First-principles data

Experimentally, VB2 (P6/mmm) at ambient pressure has a Young's modulus of 510 GPa. Calculations on hexagonal VB2 (at 15 GPa) with GGA-PBEsol yield a density of states within about 0.2 eV of the Fermi level of 0.365 states/eV per atom, a mean Fermi velocity of 5.364 10⁵ m/s, a shear modulus (Hill average) of 289.9 GPa, a Young's modulus (Hill average) of 684.6 GPa, an elastic constant C11 of 807.9 GPa and an elastic constant C12 of 158.1 GPa.
Calculations on Ti3MoAl2N2 (space group P3m1, #156) with DFT-LDA yield a density of states within about 0.2 eV of the Fermi level of 0.439 states/eV per atom.
With DFT-LDA, we obtain for TaNbMo2 (space group P2/m, #10) a density of states within about 0.2 eV of the Fermi level of 0.634 states/eV per atom and a mean Fermi velocity of 6.421 10⁵ m/s.
With DFT-LDA, we obtain for Ti2CGa (space group P6_3/mmc, #194) (on the lattice of Ti2CSn) a density of states within about 0.2 eV of the Fermi level of 0.346 states/eV per atom.
Calculations on AlB2-type TaB2 (at 9 GPa) with r²SCAN yield a density of states within about 0.2 eV of the Fermi level of 0.308 states/eV per atom and a mean Fermi velocity of 9.274 10⁵ m/s.
With GGA-PBE, we obtain for B2 ScRu a density of states within about 0.2 eV of the Fermi level of 0.873 states/eV per atom and a mean Fermi velocity of 5.416 10⁵ m/s.
As measured, NiAl (Pm-3m) has a shear modulus of 71.5 GPa (B2, 298 K), a Young's modulus of 184 GPa (293 K), a C11 of 212 GPa and a C12 of 135.4 GPa (single crystal). Calculations on B2 NiAl (space group Pm-3m, #221) with GGA-PBE yield a density of states within about 0.2 eV of the Fermi level of 0.427 states/eV per atom, a mean Fermi velocity of 6.885 10⁵ m/s, a shear modulus (Hill average) of 70.72 GPa, a Young's modulus (Hill average) of 184.8 GPa, an elastic constant C11 of 203.0 GPa and an elastic constant C12 of 137.7 GPa.
In the lab, unstrained Al (Fm-3m) shows a plasma energy of 14.98 eV and a product of resistivity and mean free path of 7.6 10⁻¹⁶ Ω m² (single crystal, by Fuchs' model, residual resistivity against thickness). With r²SCAN, we obtain for Al (space group Fm-3m, #225) (-1% biaxial strain in the (110) plane) a density of states within about 0.2 eV of the Fermi level of 0.361 states/eV per atom, a mean Fermi velocity of 15.01 10⁵ m/s, a Drude plasma energy (mean over directions) of 12.39 eV and a resistivity times mean free path, ρλ (mean over directions) of 5.326 10⁻¹⁶ Ω m².